Debye temperature: theory against experiment

### IrSb3 (Im-3)
| source | value | notes |
|---|---|---|
| optB86b-vdW | 290 K | calculated |
| RPBE | 284 K | calculated |
| PBE0 | 318 K | calculated |
| HSEsol | 321 K | calculated |
| BEEF-vdW | 280 K | calculated |
| vdW-DF3-opt2 | 289 K | calculated |
| DFT-PBE | 288 K | calculated |
| DFT-PBEsol | 297 K | calculated |
| expt. | 303 K | skutterudite |

### pyrochlore Cd2Os2O7
| source | value | notes |
|---|---|---|
| DFT-r2SCAN | 463 K | calculated |
| expt. | 354 K | polycrystal, calorimetric, T^3 term of heat capacity |
| expt. | 463 K | pyrochlore, single crystal, calorimetric, heat-pulse calorimetry |

### Ce2Rh3Si5 (Ibam)
| source | value | notes |
|---|---|---|
| DFT-r2SCAN | 406 K | calculated |
| expt. | 375 K | orthorhombic U2Co3Si5-type, calorimetric, low-temperature heat capacity |

### ferrite (Fe)
| source | value | notes |
|---|---|---|
| CHGNet 0.3.0 (machine-learned potential) | 266 K | calculated |
| MEAM (force field) | 482.6 K | calculated |
| DFT-r2SCAN | 426.1 K | calculated |
| DFT-PBE | 475.9 K | calculated |
| rSCAN | 412.3 K | calculated |
| DFT (LDA) | 553.5 K | calculated |
| rev-vdW-DF2 | 500.4 K | calculated |
| r2SCAN+rVV10 | 428 K | calculated |
| expt. | 470 K | α (bcc), ferromagnetic |
| expt. | 467 K | α, bulk |
| expt. | 453 K | calorimetric, fit to whole heat capacity curve |
| expt. | 455 K | 856-layer polytype, calorimetric, from temperature where cv = 2.856R |

### LiFeAs (P4/nmm)
| source | value | notes |
|---|---|---|
| DFT-r2SCAN | 358 K | calculated |
| expt. | 310 K | single crystal, calorimetric, T^3 term of normal-state heat capacity in 9 T |

### purple plague (AuAl2)
| source | value | notes |
|---|---|---|
| SevenNet-0 (machine-learned potential) | 198.3 K | calculated |
| DFT (LDA) | 306.6 K | calculated |
| DFT-PBEsol | 297 K | calculated |
| PET-MAD-S 1.6 (machine-learned potential) | 285.6 K | calculated |
| r2SCAN+D3(BJ) | 311.4 K | calculated |
| DFT-r2SCAN | 309.6 K | calculated |
| DFT-PBE | 285.5 K | calculated |
| CHGNet 0.3.0 (machine-learned potential) | 103 K | calculated |
| expt. | 192 K | from 197Au recoil-free fraction, Mössbauer recoil-free fraction |
| expt. | 297 K | CaF2 type, calorimetric, from 1.4-4.2 K heat capacity, low-temperature calorimetry |

### CaMnO3 (Pnma)
| source | value | notes |
|---|---|---|
| r2SCAN+U | 757 K | calculated |
| expt. | 648 K | 200 K, calorimetric, heat capacity fit |
| expt. | 490 K | orthorhombic distorted perovskite, ceramic, calorimetric, from T^3 term, 3-10 K, thermal-relaxation calorimetry |

### Ti2GeC MAX phase
| source | value | notes |
|---|---|---|
| r2SCAN+rVV10 | 632 K | calculated |
| vdW-DF3-opt2 | 615 K | calculated |
| DFT-HSE06 | 640 K | calculated |
| DFT-PBEsol | 627 K | calculated |
| PBE0 | 642 K | calculated |
| AM05 | 631 K | calculated |
| revPBE+D3 | 652 K | calculated |
| DFT-PBE | 605 K | calculated |
| expt. | 625 K | 211 MAX phase, calorimetric |

### Ta4CoSi (P4/mcc)
| source | value | notes |
|---|---|---|
| DFT-PBEsol | 397 K | calculated |
| SevenNet-l3i5 (machine-learned potential) | 237.2 K | calculated |
| expt. | 346 K | polycrystal, calorimetric, heat capacity at 0.6-10 K |

### ScPd (Pm-3m)
| source | value | notes |
|---|---|---|
| PET-OMAD-S (machine-learned potential) | 290.5 K | calculated |
| DFT-r2SCAN | 304 K | calculated |
| DFT-PBEsol | 312.4 K | calculated |
| MACE-MPA-0 (machine-learned potential) | 279.4 K | calculated |
| expt. | 310 K | CsCl type, calorimetric, extrapolated to 0 K |

### α-Zn3P2 (P42/nmc)
| source | value | notes |
|---|---|---|
| r2SCAN+D3 | 367 K | calculated |
| r2SCAN+D4 | 366 K | calculated |
| PBE0 | 364 K | calculated |
| DFT-r2SCAN | 363 K | calculated |
| SCAN | 363 K | calculated |
| DFT-HSE06 | 362 K | calculated |
| AM05 | 346 K | calculated |
| DFT-PBE | 338 K | calculated |
| expt. | 284 K | 300 K |
| expt. | 369 K | tetragonal, 160 K |

### LaRh3Si2 (Imma)
| source | value | notes |
|---|---|---|
| DFT-r2SCAN | 433 K | calculated |
| expt. | 428 K | orthorhombic ErRh3Si2 type, ceramic, calorimetric, low-temperature specific heat |